Computed values

With DFT-PBEsol, we obtain for SnGeO4 [P-421m] (+3.38% shear strain between [100] and [001]) a calculated band gap of 0.95 eV.
With DFT-PBEsol, we obtain for tin disulfide [No. 122] a calculated band gap of 1.75 eV. Measurements on SnS2 (P-3m1) find a band gap of 2.28 eV (single crystal, XPS and inverse photoemission).
With hybrid DFT (HSE06), we obtain for SiGe [R-3m] a calculated band gap of 1.02 eV. When Si0.5Ge0.5 (alloy, amorphous) is measured, the optical gap is 1.43 eV (film, hydrogenated a-Si,Ge:H, about 50 at.% Ge, magnetron sputtered, Tauc plot).
Calculations on ordered In₀.₇₅Ga₀.₂₅As [No. 215] (ε_[111] = -0.8%, uniaxial) with vdW-DF-cx yield a calculated band gap of 0.00 eV. Experiment gives unstrained In0.75Ga0.25As (alloy, F-43m) a band gap of 0.57 eV (13 K, photoluminescence).
Calculations on ordered Ga₀.₇₅Al₀.₂₅P [No. 38] (under 3 GPa pressure) with DFT-PBE yield a calculated band gap of 1.52 eV.
Calculations on Sr₃ZrTi₂O₉ [No. 123] with PBE0 yield a calculated band gap of 3.94 eV.
With DFT-PBEsol, we obtain for Sn3SiGe4 [R3] (-1% biaxial strain in the (0001) plane) a calculated band gap of 0.00 eV.
Calculations on Ba3WSe6 [Fm-3m] with DFT-PBE yield a calculated band gap of 0.00 eV.
With mBJ, we obtain for PbSrHf₂O₆ [No. 123] (under 12 GPa pressure) a calculated band gap of 4.58 eV.
With DFT-PBEsol, we obtain for NbW2Mo [P2/m] a calculated band gap of 0.00 eV.
Calculations on Cd₂HgTe₃ [No. 156] with PBEsol0 yield a calculated band gap of 1.24 eV.
With hybrid DFT (HSE06), we obtain for NaLiS2 [P63/mmc] (+2.25% biaxial strain in the (0001) plane, other dimensions held) a calculated band gap of 2.12 eV.